First-principles data

Compound	Symmetry	System	Method	DOS near E_F (about ±0.2 eV) [states/eV per atom]	Orientationally averaged unscreened plasma frequency [eV]	Drude plasma frequency for light polarized in the basal plane [eV]	Intraband plasma energy for polarisation parallel to the c axis [eV]	ρ_0λ averaged over transport directions [10⁻¹⁶ Ω m²]	Bulk resistivity × MFP, basal plane [10⁻¹⁶ Ω m²]	measured
alpha-Ti	P6_3/mmc	ε_biax = -2.4% in the (0001) plane, all other strains zero	GGA-PBE	1.058	3.862	3.763	4.052	11.58	12.94	unstrained Ti (P63/mmc): plasma energy = 2.52 eV (Drude fit by eye to infrared optical constants)